crystal	space group	experiment	functional	calculated band gap [eV]
La4Ni3Sn4	R3	-	r²SCAN	0.00
LN-type ZnSnO3	-	band gap 3.4 eV	r²SCAN	2.00
ScTi2Ga4	I4/mmm	-	r²SCAN	0.00
NaC2H3N4·2H2O	Pnma	-	HSE06	6.36
CsMgI3	P63/mmc	band gap 4.8 eV (CsNiCl3 type, approximate value)	an optimally tuned hybrid with spin-orbit coupling	5.45
V4O7	P-1	band gap 0.15 eV	r2SCAN+U	0.28
Rb5Au2Bi	I4/mcm	-	HSE06	0.25
half-Heusler ZrPdGe	-	-	HSE06	0.88
Cu2FeO4	Imma	-	r2SCAN+U	0.61
Ba3Nb4O12	Im-3m	-	r²SCAN	0.00
Cu2SiS3	Cmc21	Cu2SiS3 (Cc): band gap 2.56 eV (powder)	HSE06	2.38
orthorhombic Y2TiO5	Pnma	-	HSE06	5.19
tau-Mo2Co21B6	-	-	r²SCAN	0.00
half-Heusler ZrRhBi	-	-	QSGW	1.24
LiSb3O4Cl2	Amm2	-	HSE06	2.90
KPF6	Fm-3m	-	HSE06	9.52
HfCoGe	Pnma	-	r²SCAN	0.00
AlNb3O9	C2/c	-	r²SCAN	3.91
MgBeTe2	I-42d	-	HSE06	2.87
Pd(AsF6)2	P-1	-	HSE06	4.28
Ba2MgMoO6	Fm-3m	band gap 2.7 eV (powder, diffuse reflectance)	HSE06	3.46
calcite-type SrCO3	R-3c	-	HSE06	6.56
zincblende CuI	-	band gap 2.95 eV	HSE06	2.67
Sc2Fe	I4/mmm	-	r²SCAN	0.00